Simulation summary

PBE0 gives ZnLi2OSe in P4/mmm (+2.4% uniaxial strain along [100]) (remark: doubtful: the step to a band edge, which was taken from another method's bands, may not hold here) a calculated minimum direct band gap of 2.054 eV.

PBE0@PBE predicts that Mg2C2O3Se3 in C2 has a calculated minimum direct band gap of 4.269 eV.

PBE0@PBE predicts that Ga3InN4 in P6_3mc (+1.12% shear strain between [1-100] and [0001]) has a calculated minimum direct band gap of 2.932 eV. In experiments on Ga3InN4 (alloy, P63mc), the band gap is 2.55 eV (film, 105 nm, 295 K, optical transmission).

PBE0@PBE gives In3AlO6 in R3 a calculated minimum direct band gap of 4.143 eV.

PBE0@PBE predicts that wurtzite AlP in P6_3mc has a calculated minimum direct band gap of 3.945 eV. Experiment gives AlP (phase not stated) a smallest direct gap of 3.62 eV (77 K).

PBEsol gives SnZn4SiO8 in I-4 (-1% biaxial strain in the (110) plane) a calculated minimum direct band gap of 1.796 eV.

revTPSS predicts that Co3LaB4O12 in R32 has a calculated minimum direct band gap of 1.164 eV.

PBE predicts that AlGa3O6 in R3 (+3% biaxial strain in the (0001) plane) has a calculated minimum direct band gap of 2.518 eV. Measurements on Al0.5Ga1.5O3 (alloy, monoclinic beta, C2/m) find a band gap of 5.15 eV (film, XPS energy loss onset).

r2SCAN predicts that Cd2SeTe in Cm has a calculated minimum direct band gap of 0.833 eV.

HSE06@PBE gives zinc-blende GaN in F-43m (+0.8% biaxial strain in the (001) plane) a calculated minimum direct band gap of 2.913 eV. In experiments on unstrained GaN (zincblende, F-43m), the band gap is 3.3 eV (0 K, direct).

GW (G0W0@PBE) predicts that rutile GeO2 in P42/mnm (-3.6% uniaxial strain along [001]) has a calculated minimum direct band gap of 4.165 eV. In the lab, unstrained GeO2 (rutile, P42/mnm) shows a band gap of 4.68 eV.

PBEsol predicts that BaPbTi2O6 in P4/mmm (at 5 GPa) has a calculated minimum direct band gap of 1.914 eV.

HSE06@PBE predicts that MgSO4 in Cmcm has a calculated minimum direct band gap of 7.761 eV.

B3LYP gives wurtzite AlSb (+3% shear strain between [1-100] and [0001]) a calculated minimum direct band gap of 2.172 eV. In experiments on unstrained AlSb (cubic), the smallest direct gap is 2.3 eV (4.2 K, at the Γ point).

PBE gives Zn2CdMg3S6 in P3m1 a calculated minimum direct band gap of 2.026 eV.

HSE06@PBE gives Al8Te4Se3S in P3m1 (-3.6% biaxial strain in the (0001) plane) a calculated minimum direct band gap of 2.040 eV.